| crystal | space group | expt. | theory | result |
|---|---|---|---|---|
| CsSbS2 | #14 | - | HSE06 | formation enthalpy -0.79 eV atom⁻¹ |
| hemimorphite (Zn4Si2O7(OH)2·H2O) | - | volume 11.53 Å³/atom (diffraction) | AM05 | volume 11.6 Å³/atom |